Calculated properties

formula	symmetry	case	theory	remark	volume [Å3/atom]	experiment
CuAu-ordered AlGaN2	P-4m2	-	WC	-	11.0	-
ordered SnS0.5Te0.5	Pmmn	-	GGA-PBEsol	-	27.4	-
C2 Si1 Zr1	P6_3mc	-	GGA-PBE	-	13.4	-
Ge1 O8 Si2 Sn1	C2	uniaxial strain ε = -0.8% along [100]	SevenNet-0 (machine-learned potential)	-	16.2	-
paraelectric LiTaO3	-	+4.5% biaxial strain parallel to (0001)	GGA-PBEsol	-	11.3	unstrained LiTaO3 (R3c): volume 10.56 Å³/atom (diffraction)
Bi2 Ge1 Se2 Te2	Imm2	-	GGA-PBEsol	-	30.1	-
Sn1 Te4 Ti1	P3m1	-	PBE+D3(BJ)	-	28.5	-
ordered Cd0.5Hg0.5S	P3m1	-	PET-OMat-S+D3(BJ) (machine-learned potential)	-	25.6	-
Pd1 Si4 Ta1	F222	at p = 20 GPa	CHGNet 0.3.0 (machine-learned potential)	doubtful: it relaxed to a cell whose proportions differ from the given one's by over 8%	13.3	-
ordered GeSe0.5Te0.5	P4/mmm	at p = 1.5 GPa	PET-MAD-S 1.6 (machine-learned potential)	-	24.0	-
La1 Rb1 S2	R-3m	-	PET-OMat-S (machine-learned potential)	-	31.1	volume 30.54 Å³/atom (293 K, diffraction)
alpha-Ta	-	-	SevenNet-l3i5 (machine-learned potential)	-	18.3	volume 18.06 Å³/atom (diffraction)
Cr1 Mo1 N2	P3m1	-	GGA-PBE	-	9.2	-
ordered Ta0.25Nb0.75N	Pm	-	MACE-MPA-0 (machine-learned potential)	-	12.8	-
F4 K1 Y1	R-3m	-	GGA-PBE	-	16.5	F4 K1 Y1 (P32): volume 15.83 Å³/atom (293 K, diffraction)
C1 Eu1 O3	R3m	at p = 12 GPa	GGA-PBE	-	11.0	-
Ge3 S2 Se1	P-3m1	-	PET-OMat-S (machine-learned potential)	-	21.0	-
Cr1 O6 W1	Amm2	-	rev-vdW-DF2	-	13.6	-
Mg2SnSe3	Immm	-	r²SCAN	-	23.1	-
GeBiSbTe4	C2/m	-0.5% biaxial strain in the (010) plane	r²SCAN	-	30.6	-
Nb1 Si2 Ti1	P-6m2	-	PET-MAD-S 1.6 (machine-learned potential)	-	15.5	-
alpha-Ta2C	P-3m1	-	DFT-LDA	-	13.4	volume 13.77 Å³/atom (293 K, diffraction)
RhCuAl4	P4/mmm	at 2.5 GPa	TPSS	-	16.1	-
Ca4P2O	I4/mmm	+2.25% biaxial strain in the (110) plane	rev-vdW-DF2	-	22.4	-